formula & space group & system & method & remark & result & experimental value \\
\hline
NaCrN2 & I-42d & - & SevenNet-l3i5 (machine-learned potential) & - & volume 14 Å³/atom & - \\
InGaSSe & P-6m2 & - & HSE06@PBE & - & computed band gap 1.3 eV & - \\
MnNi & P4/mmm & - & PBEsol & - & density 8.601 g/cm³; mean distance to the nearest neighbour 2.479 Å; lattice constant a 2.479 Å; lattice constant c 3.571 Å; mean distance from the Ni site to its 12 nearest neighbours 2.494 Å & a = 2.61, c = 3.49 Å (diffraction) \\
Sn$_2$S$_3$Se & - & two-dimensional (2D) nanosheet & revPBE & doubtful: the cells may differ in a second way, such as a distortion that only some of them made, so their differences needn't come from the stated change & computed smallest direct gap 1.231 eV & - \\
HfSiC2 & P-4m2 & - & PBE & - & elastic constant C44 31.47 GPa; Poisson's ratio (Hill average) 0.372; longitudinal speed of sound in a polycrystal 5.702 km/s; transverse speed of sound in a polycrystal 2.570 km/s; elastic Debye temperature 366.4 K & - \\
ZrHfS$_4$ & P4/mmm & - & PBE & - & computed band gap 0.0 eV & - \\
Al$_4$Pd$_3$Ag$_3$La$_2$ & Amm2 & - & MACE-MPA-0 (machine-learned potential) & - & formation energy -0.6 eV/atom & - \\
Ga$_2$In$_2$PSb$_3$ & Amm2 & (001) in-plane biaxial strain of +2.4% & PBEsol & - & energy relative to the unstrained cell 6.946 meV/atom; mean in-plane stress, positive in tension 1.566 GPa & - \\
InCa$_2$N & Cmcm & - & LDA & - & computed band gap 0.0 eV & band gap 0 eV (a metal, no gap) \\
Co$_8$WTi$_3$ & R3m & - & PBEsol & - & formation energy -0.3 eV/atom & - \\
Ga$_2$Zr$_3$ & P4/mbm & - & LDA & - & density of states within about 0.2 eV of the Fermi level 1.072 states/eV per atom & - \\
InCuH2O2 & C2 & at 4 GPa & PBEsol & - & lattice constant a 8.223 Å; lattice constant b 5.397 Å; lattice constant c 2.808 Å; density 5.659 g/cm³; mean distance to the nearest neighbour 1.365 Å; shortest distance from H to its first shell of neighbours 0.989 Å & - \\
ScInSTe$_2$ & - & two-dimensional (2D) nanosheet & PBEsol & - & computed band gap 0.3 eV & - \\
germanium phosphide (GeP) & - & two-dimensional (2D) nanosheet, both in-plane lattice constants changed by -2.4% & HSE06@PBE & - & electron affinity 3.5 eV & - \\
Fe$_3$Cr$_3$Ge$_2$ & Amm2 & +3% [100]/[010] shear strain & PBEsol & - & density of states within about 0.2 eV of the Fermi level 0.928 states/eV per atom; spin polarisation near the Fermi level 0.62 %; largest spin moment on one atom 1.941 μB; energy relative to the unstrained cell 2.030 meV/atom; shear stress 1.810 GPa & - \\
GST124 (GeSb$_2$Te$_4$) & - & two-dimensional (2D) nanosheet & HSE06@PBE & - & computed smallest direct gap 0.827 eV & - \\
Sn$_8$CuPd & C222 & - & AM05 & - & density of states within about 0.2 eV of the Fermi level 0.402 states/eV per atom & - \\
hexagonal cadmium sulfide & - & - & PBE & - & elastic constant C33 86.72 GPa; elastic constant C44 14.87 GPa; Poisson's ratio (Hill average) 0.356; longitudinal speed of sound in a polycrystal 4.090 km/s; transverse speed of sound in a polycrystal 1.934 km/s; elastic Debye temperature 218.4 K & C33 91.83 GPa (B4 (α-ZnS type), 300 K), C44 14.3 GPa (wurtzite, single crystal, isothermal, static bending and torsion), Poisson's ratio 0.364 (isotropic average of measured elastic constants), longitudinal speed of sound 4500 m/s (hexagonal, point group 6mm, single crystal, extensional mode), transverse speed of sound 1.8 km/s (300 K), Debye temperature 215 K (from elastic constants, low-temperature limit, T = 0) \\
silver indium telluride (AgInTe$_2$) & I-42d & - & PET-OMat-S (machine-learned potential) & - & lowest optical phonon at the zone centre (negative if imaginary) 28.18 cm⁻¹ & - \\
SnGe2SiO8 & Cmmm & -1.5% uniaxial strain along [100] & MACE-MPA-0 (machine-learned potential) & - & energy relative to the unstrained cell 2.804 meV/atom; uniaxial stress, positive in tension -6.122 GPa & - \\
GeSiO$_4$ & Cmmm & +3% [001]/[010] shear strain & LDA & - & static dielectric constant 12 & - \\
Li2NbBiSe6 & R-3 & at 1.5 GPa & PBEsol & - & density of states within about 0.2 eV of the Fermi level 0.560 states/eV per atom & - \\
BaCaZr2O6 & Cmmm & - & HSE06@PBE & - & computed smallest direct gap 5.199 eV & - \\
HfAl$_2$PbO$_6$ & P4/mmm & - & r²SCAN+rVV10 & - & mean electron effective mass 0.55 m_e & - \\